Formula  Symmetry  System  Theory  Atomic volume [Å^3/atom]  lab value
silver tantalate  C2/m  -  DFT (r2SCAN)  14  AgTaO3 (R3c): volume = 12.10 Å³/atom (diffraction)
La3CoSn  Pm-3m  -1.6% biaxial strain parallel to (111)  hybrid DFT (HSE06)  29  -